crystal & space group & functional & remark & result & measured \\
\hline
NbS3-I & P-1 & r2SCAN+rVV10 & - & magnetic moment per atom 0.00 μ_B/atom & - \\
Ca2Mn5Al3 & I4/mmm & r2SCAN & the magnetic order is undecided & highest magnetic moment on any atom 3.80 μB; magnetisation μ$_{0M}$ 0.69 T; magnitude of the spin polarisation of the Fermi-level density of states 14 %; FM stabilisation energy against the most favourable competing order -77 meV per magnetic atom & - \\
CrTaSiO$_{6}$ & P4$_{2}$nm, no. 102 & r2SCAN+U & - & atomic volume 9.8 Å³ per atom & - \\
corundum-type manganic oxide & - & r2SCAN+U & - & calculated band gap E$_{g}$ 0.00 eV & Mn2O3 (ζ, perovskite, P-1): band gap = 0.45 eV (direct) \\
Sn & Pm-3m & r2SCAN & - & magnetic moment per atom 0.00 μ_B/atom & - \\
Hf$_{2}$Ni$_{2}$Sn & P4/mbm, no. 127 & r2SCAN & - & magnetic moment per atom 0.00 μ_B/atom & - \\
Y3CuGeSe7 & P63 & HSE06 & - & atomic volume 23.3 Å³ per atom & - \\
Y$_{2}$CuGe$_{6}$ & Amm2, no. 38 & r2SCAN & - & B$_{0}$ 89 GPa & - \\
half-Heusler ScNiBi & F-43m, no. 216 & r2SCAN & - & mass density 8.67 g cm⁻³; ΔE vs. competing phases -142 meV/atom; E$_{coh}$ 4.36 eV per atom & - \\
brownmillerite Sr$_{2}$Co$_{2}$O$_{5}$ & Pnma, no. 62 & r2SCAN+U+rVV10 & the magnetic order is undecided & highest magnetic moment on any atom 2.70 μB; magnetisation μ$_{0M}$ 0.16 T; magnitude of the spin polarisation of the Fermi-level density of states 79 %; FM stabilisation energy against the most favourable competing order -27 meV per magnetic atom & SrCoO2.5 (Ima2): ordered moment = 3.12 μB (for Co, give or take 0.13, the larger of two, on the octahedral site, at 10 K, by neutron diffraction, on a powder) \\
Ti$_{2}$AsTe$_{2}$ & R-3m, no. 166 & r2SCAN+rVV10 & - & calculated band gap E$_{g}$ 0.00 eV & - \\
dolomite-type SrSn(BO$_{3}$)$_{2}$ & R-3, no. 148 & HSE06 & - & calculated direct band gap 6.29 eV & - \\
trigonal Na$_{3}$InCl$_{6}$ & - & PBE & - & magnetic moment per atom 0.00 μ_B/atom & - \\
LaMnAgGe$_{2}$ & I-4m2, no. 119 & r2SCAN & - & mass density 7.27 g cm⁻³; E$_{coh}$ 4.11 eV per atom; total density of states (TDOS) at E$_{F}$ 0.381 per eV per atom & - \\
Y$_{4}$AsP$_{2}$ & P4/mmm, no. 123 & PBE & - & atomic volume 25.8 Å³ per atom & - \\
lithium metaperiodate & I4$_{1}$/a, no. 88 & r2SCAN & - & calculated band gap E$_{g}$ 2.45 eV & - \\